Simulation summary

Compound & Symmetry & System & measured & Theory & Remark & Result \\
\hline
Fe$_{3}$Hf$_{2}$Si & P6$_{3}$/mmc & - & - & GGA-PBE & - & largest local spin magnetic moment μ$_{spin}$ 1.620 Bohr magnetons \\
MnRuGd$_{2}$O$_{6}$ & Fm$\bar{3}$m & - & - & LDA & - & largest local spin magnetic moment μ$_{spin}$ 6.766 Bohr magnetons \\
Sc3Mn2Si3 & Cmcm & - & - & GGA-PBE & - & largest local spin magnetic moment μ$_{spin}$ 2.090 Bohr magnetons \\
CoCuAgF$_{6}$ & P4$_{2}$nm & - & - & PBE+U & - & largest local spin magnetic moment μ$_{spin}$ 2.870 Bohr magnetons \\
Mn2ZrTiO6 & R3 & - & - & GGA-PBE & - & largest local spin magnetic moment μ$_{spin}$ 4.287 Bohr magnetons \\
MnPS3 & C2/m & +0.75% uniaxial strain along [010] & unstrained MnPS3 (C2/m): ordered moment 4.43 μB (for Mn, by neutron diffraction) & PBE0 & doubtful: the result may have an error that comes from the set-up or the analysis & largest local spin magnetic moment μ$_{spin}$ 4.426 Bohr magnetons \\
CoRb$_{6}$Ge$_{2}$O$_{8}$ & P$\bar{1}$ & - & - & r²SCAN & - & largest local spin magnetic moment μ$_{spin}$ 2.620 Bohr magnetons \\
SnCoV & P$\bar{6}$2c & - & - & GGA-PBE & - & largest local spin magnetic moment μ$_{spin}$ 0.050 Bohr magnetons \\
FeCsBr$_{4}$ & P4/mmm & fixed RbFeBr$_{4}$ cell & - & GGA-PBEsol & - & largest local spin magnetic moment μ$_{spin}$ 3.501 Bohr magnetons \\
Pd$_{9}$FeMn$_{2}$ & P4/mmm & - & - & GGA-PBEsol & - & largest local spin magnetic moment μ$_{spin}$ 3.892 Bohr magnetons \\
Ga$_{2}$MnSe$_{4}$ & I$\bar{4}$2m & -0.8% biaxial strain parallel to (001) & unstrained Ga2MnSe4 (I-4): ordered moment 4.8 μB (for Mn, neutron powder diffraction at 4.2 and 3 K) & GGA-PBE & - & largest local spin magnetic moment μ$_{spin}$ 4.072 Bohr magnetons; strain energy 0.889 meV per atom; ⟨σ$_{∥}$⟩ (tension positive) -0.571 GPa \\
Fe$_{11}$MoY & Imm2 & - & Fe11MoY (alloy, I4/mmm): ordered moment 2.4 μB (for Fe, 6 K, neutron powder diffraction) & GGA-PBE & - & largest local spin magnetic moment μ$_{spin}$ 2.450 Bohr magnetons \\
V$_{3}$MnF$_{14}$ & C2/m & - & - & PBE+U & - & largest local spin magnetic moment μ$_{spin}$ 4.650 Bohr magnetons \\
Mo3Ni2Si & Fd-3m & - & - & GGA-PBE & - & largest local spin magnetic moment μ$_{spin}$ 0.000 Bohr magnetons \\
RuV$_{4}$Mg & I4/mcm & - & - & GGA-PBE & - & largest local spin magnetic moment μ$_{spin}$ 0.000 Bohr magnetons \\
hexagonal perovskite NiRbCl$_{3}$ & - & -1% biaxial strain parallel to (0001) & unstrained NiRbCl3 (P63/mmc): ordered moment 1.2 μB (for Ni, neutron diffraction) & HSE06 & - & largest local spin magnetic moment μ$_{spin}$ 1.623 Bohr magnetons \\